Calculated properties

Calculations on TiV3O8 in C2/m, no. 12 with DFT (PBEsol) yield a density of states within about 0.4 eV of the Fermi energy of 0.504 states/eV per atom, an electron spin polarization in an energy window around EF of 78.84 %, a polycrystalline shear modulus in the Voigt-Reuss-Hill approximation of 113.7 GPa, a Hill Young's modulus EH of 294.9 GPa, a highest spin magnetic moment among all atomic sites of 0.769 Bohr magnetons and a Voigt-Reuss-Hill Poisson ratio ν_VRH of 0.297.

Calculations on NiCo2S4 in Fd-3m, no. 227 (-3.6% biaxial strain in the (110) plane, other dimensions held) with DFT (PBEsol) yield an average distance from each atom to its closest neighbor of 2.101 Å, a shortest S nearest-neighbour distance of 2.074 Å and a longest S–neighbour distance in the first coordination sphere of 2.182 Å.

Calculations on Mo7CrN8 in Cm with r2SCAN meta-GGA yield a density of states within about 0.4 eV of the Fermi energy of 0.401 states/eV per atom.

With HSE06@PBE, we obtain for a 2D slab of ordered In0.5Ga0.5S (remark: doubtful) an electron affinity (EA) of 3.77 eV.

With PBE0, we obtain for Al3As2Sb in P3m1 a calculated direct band gap of 2.151 eV.

Calculations on Ta3PtSi4 in Pm, no. 6 with r2SCAN meta-GGA yield a density of states within about 0.2 eV of the Fermi energy of 0.462 states/eV per atom.

With vdW-DF, we obtain for ZnNi3O4 in R-3m, no. 166 a highest spin magnetic moment among all atomic sites of 1.334 Bohr magnetons.

Calculations on ordered Hf0.5Ti0.5O2 in Pmmn, no. 59 with PET-MAD-S 1.6 (machine-learned potential) yield a cell volume per atom of 10.5 Å³ per atom.

Calculations on Ag2NiSn in Pm with DFT (PBEsol) yield a cell length a of 5.192 Å, a lattice constant b of 4.446 Å, a c-axis lattice parameter of 5.653 Å, a crystal density of 10.00 g/cm³, an average distance from each atom to its closest neighbor of 2.688 Å and a cell angle beta (conventional cell) of 90.28 °.

With vdW-DF-C09, we obtain for PdNiCo2Sn4 in P-3m1, no. 164 a cell volume per atom of 17.7 Å³ per atom.

With DFT-LDA, we obtain for Fe3Pt2Ni3 in P-4m2, no. 115 a density of states within about 0.2 eV of the Fermi energy of 1.077 states/eV per atom, an electron spin polarization in an energy window around EF of -52.53 % and a highest spin magnetic moment among all atomic sites of 2.777 Bohr magnetons.

With PET-OMat-S (machine-learned potential), we obtain for VCo4Ni3Si4 in Pm, no. 6 a min. optical phonon freq. at Γ (imag. as negative) of 89.20 cm-1.

Calculations on ScTaSiGe in Pmc2_1, no. 26 with DFT (PBEsol) yield a crystal density of 8.240 g/cm³, an average distance from each atom to its closest neighbor of 2.565 Å, a cell length a of 3.784 Å, a lattice constant b of 5.150 Å, a c-axis lattice parameter of 6.755 Å and an avg. NN distance at the Ta site (7 neighbors) of 2.717 Å.

Calculations on a 2D slab of ordered HfS1.5Se0.5 (+1.5% uniaxial strain in its plane, at right angles to a shortest lattice vector) with DFT (PBE) (remark: without LO-TO splitting) yield an ω_max(Γ) of 310 cm-1.

In experiments on unstrained CsSnI2Br (phase not stated), the optical gap is 1.37 eV (Tauc plot). With DFT (PBE), we obtain for CsSnI2Br perovskite in P4/mmm, no. 123 (+2% uniaxial strain along [100], other dimensions held) a calculated band-gap energy of 0.16 eV.

With DFT (PBE), we obtain for LaScAl2O6 in P4/mmm, no. 123 (on the lattice of LaYAl2O6) a calculated band-gap energy of 1.92 eV.

When NiAs (P63/mmc) at ambient pressure is measured, the volume is 14.07 Å³/atom (diffraction). Calculations on nickeline (NiAs) (at 10 GPa) with DFT-LDA yield a cell volume per atom of 12.8 Å³ per atom.

With PET-OMat-S (machine-learned potential), we obtain for B4Ge in R-3m, no. 166 a formation energy of 0.32 eV atom⁻¹.

Calculations on ScZn2Te3H in P-6m2 with DFT (PBEsol) yield a calculated band-gap energy of 0.00 eV.

With PET-OMat-S+D3(BJ) (machine-learned potential), we obtain for HfZrSnSe6 in P3m1, no. 156 (+1% biaxial strain in the (0001) plane) a cell volume per atom of 25.2 Å³ per atom.

Calculations on PbSi3C4 in Pmm2, no. 25 with DFT (PBEsol) yield a vt (polycrystal) of 4.859 km/s and a Debye temperature from elastic wave velocities of 698.7 K.

Calculations on ordered W0.5Mo0.5O3 in P4cc, no. 103 (-2.4% biaxial strain in the (001) plane) with HSE06@PBE yield a calculated direct band gap of 2.632 eV.

With r2SCAN meta-GGA, we obtain for Ti3IrSi4 in Pm, no. 6 a shortest Ir nearest-neighbour distance of 2.480 Å and a longest Ir–neighbour distance in the first coordination sphere of 2.658 Å.

Calculations on ordered TiCoGe0.5Si0.5 in P-6, no. 174 with SCAN yield a calculated band-gap energy of 0.00 eV.

Calculations on Co7AuIn4 in P2/m, no. 10 with r2SCAN meta-GGA yield a cell volume per atom of 14.4 Å³ per atom.

Calculations on In4Al2As5Sb in Cm, no. 8 with PET-MAD-S 1.6 (machine-learned potential) yield a cell volume per atom of 27.5 Å³ per atom.

With DFT (PBEsol), we obtain for Ni3Cu in Cmmm, no. 65 a cell length a of 4.927 Å, a lattice constant b of 6.992 Å, a c-axis lattice parameter of 2.456 Å, a crystal density of 9.405 g/cm³ and an average distance from each atom to its closest neighbor of 2.456 Å.

Calculations on cubic SrZrO3 (at 7.5 GPa) with DFT (PBE) (remark: doubtful) yield a directionally averaged hole effective mass (harmonic mean) of 1.252 m₀.

With DFT (PBEsol), we obtain for LiInCo2O4 in C2/m, no. 12 a total magnetic moment per atom of 0.75 μ_B/atom.

Calculations on ZrNb2MoN4 in P-3m1, no. 164 with DFT (PBEsol) yield a density of states within about 0.2 eV of the Fermi energy of 0.380 states/eV per atom, a polycrystalline shear modulus in the Voigt-Reuss-Hill approximation of 193.5 GPa, a Hill Young's modulus EH of 481.8 GPa, a C11 of 497.6 GPa, a C12 of 204.2 GPa and a C13 of 185.7 GPa.

With DFT-LDA, we obtain for PbZnTiS4 in R3m, no. 160 a total magnetic moment per atom of 0.00 μ_B/atom.

Experiment gives NiSb (P63/mmc) a formation enthalpy of -20 kcal/mol (298 K). With DFT-LDA, we obtain for breithauptite (NiSb) in P6_3/mmc, no. 194 a formation energy of -0.33 eV atom⁻¹.